| Crystal | Symmetry | Method | Remark | Calculated band gap [eV] | measured |
|---|---|---|---|---|---|
| C12H10Cl3NO3S | P21/m | HSE | - | 4.81 | - |
| Cs₃KCd₂Br₈ | P3̄m1 | HSE | - | 4.67 | - |
| AcCuSbH | P3m1 | HSE | - | 0.82 | - |
| K₄AgAt₃ | Cmmm | r²SCAN+rVV10 | - | 2.08 | - |
| YBe₂B₄O₈(BO₃) | Pna2₁ | HSE | - | 7.25 | - |
| ZnSc2S4 | Pnma | HSE | - | 2.69 | ZnSc2S4 (Fd-3m): band gap 2.1 eV (powder, 300 K, optical) |
| InNbOCl₄ | C2 | HSE | - | 1.80 | - |
| PuIBrCl | Imm2 | HSE | - | 2.70 | - |
| RbOsHBr₆ | P1 | HSE | - | 1.54 | - |
| Cs₃Li₂NpBr₉ | P3̄m1 | r²SCAN+U | - | 1.57 | - |
| FeCoP₄ | P2/m | HSE | - | 0.00 | - |
| MnGe2I6 | P-31m | r²SCAN+U+rVV10 | - | 2.61 | - |
| Zr₂CoPTe | P6₃/mmc | r²SCAN | - | 0.00 | - |
| SrBiGaS₄ | P2₁/m | r²SCAN+rVV10 | - | 1.93 | - |
| wurtzite BP | - | HSE | - | 1.70 | BP (F-43m): band gap 2.0 eV (300 K) |
| CsSmCdTe₃ | Cmcm | HSE | 4f levels left out | 2.15 | - |
| formic acid (CH₂O₂) | Pna2₁ | HSE | - | 6.94 | - |
| Nb2Ni3Rh3 | Pmmm | r²SCAN | - | 0.00 | - |
| Ag₂CdSnSeS₃ | Cm | HSE | - | 1.13 | - |
| Na₃TbDy₂O₆ | C2/m | HSE | 4f levels left out | 5.82 | - |
| SnGe₂Si | I4̄2d | HSE | - | 0.96 | - |
| K₂PaF₆ | P4₂/mnm | HSE | - | 3.16 | - |
| Hf₂Zr₃N₄ | P3̄m1 | HSE | - | 0.00 | - |
| Na₂NiPtO₄ | P2/m | HSE | - | 2.55 | - |
| CaScAlSiO₆ | P2₁/c | HSE | - | 6.95 | - |
| CaLa₂Fe₃O₉ | Pnma | HSE | - | 0.80 | - |
| Li₄IrO₅ | I4/m | HSE | - | 1.89 | - |
| RbAc₂IrO₆(O₂) | P2/m | HSE | - | 0.46 | - |
| CrGeON | P4/nmm | HSE | - | 0.00 | - |
| BaEuI₄ | C2/c | HSE | - | 3.69 | - |
| LaIn₂AlS₆ | C2/c | HSE | - | 3.01 | - |
| CaYb(CN2)Br2 | Cm | r²SCAN | - | 1.11 | - |